| Formula | Space group | expt. | Theory | Mean atomic volume [Å^3/atom] |
|---|---|---|---|---|
| thallium silver oxide (TlAg3O3) | P-62m | - | r2SCAN meta-GGA | 16.8 |
| Sb2S3 | P2_1/m | Sb2S3 (Pnma): volume = 24.37 Å³/atom (diffraction) | r²SCAN+rVV10 | 25.9 |